crystal; space group; case; theory; remark; result; measured
HfZr2SnO8; P-4m2; -; MACE-MPA-0 (machine-learned potential); -; frequency of the lowest Γ-point optical mode (negative values denote imaginary frequencies) -82.11 cm^-1; -
ordered Ti₀.₇₅Zr₀.₂₅N; C2/m, monoclinic; -; PBEsol; -; electronic DOS in a window of about ±0.2 eV centered on the Fermi energy 0.403 states/eV per atom; -
TiBaO₃; Amm2, orthorhombic; -; PET-MAD-S 1.6 (machine-learned potential); -; V/N 13 Å3/atom; volume = 12.87 Å³/atom (diffraction)
TaBaO₃; Pm-3m, cubic; -; PBE; -; "cell length a 4.120 Å; D_calc 8.697 g/cc; mean distance to the closest neighbouring atom 2.231 Å; minimum first-shell distance around Ba 2.913 Å; distance from barium to the furthest atom in its first coordination sphere 2.913 Å"; -
SrGe₂O₅; P-1, triclinic; -; PBEsol; -; V/N 12 Å3/atom; -
Fe₈LaSi₅; I4/mcm, tetragonal; -; PBE; -; maximum atom-resolved spin moment 1.800 μB; -
PtHfSi; Pnma, orthorhombic; -; PBE; -; V/N 16 Å3/atom; volume = 15.91 Å³/atom (diffraction)
ZrNbSrBaO₆; Pmmm, orthorhombic; -; LDA; doubtful: it includes the strain energy of another functional's geometry; enthalpy of formation -3.4 eV atom⁻¹; -
ordered Sc₀.₂₅In₀.₂₅Al₀.₅N; P2/m, monoclinic; -; PBEsol; -; "minimum first-shell distance around In 2.245 Å; distance from indium to the furthest atom in its first coordination sphere 2.267 Å"; -
Sn₂SrPbO₆; Fm-3m, cubic; -; MACE-MPA-0 (machine-learned potential); -; bulk modulus B 133 GPa; -
InI₃; -; isolated sheet; HSE06+D3(BJ); -; CBM depth below vacuum 4.4 eV; -
NiSc; Pm-3m; -1.5% biaxial strain in the (001) plane; MACE-MPA-0 (machine-learned potential); -; V/N 16 Å3/atom; unstrained NiSc (Pm-3m): volume = 15.94 Å³/atom (diffraction)
HNiO₂; C2/m, monoclinic; -; LDA; -; "electronic DOS in a window of about ±0.4 eV centered on the Fermi energy 0.416 states/eV per atom; maximum atom-resolved spin moment 0.304 μB"; -
CuNd₂O₄; I4/mmm, tetragonal; -; r2SCAN; doubtful: it includes the strain energy of another functional's geometry; enthalpy of formation -2.8 eV atom⁻¹; -
Sr3ReH7; P63/mmc; -; AM05; -; direction-averaged hole mass m_h (harmonic mean) 2.185 m₀; -
TiTaNbCo9; Amm2; +1% uniaxial strain along [100]; PBE; doubtful; "electronic DOS in a window of about ±0.4 eV centered on the Fermi energy 1.125 states/eV per atom; near-E_F spin polarization -29.75 %; maximum atom-resolved spin moment 0.675 μB; E_strain 0.579 meV atom⁻¹"; -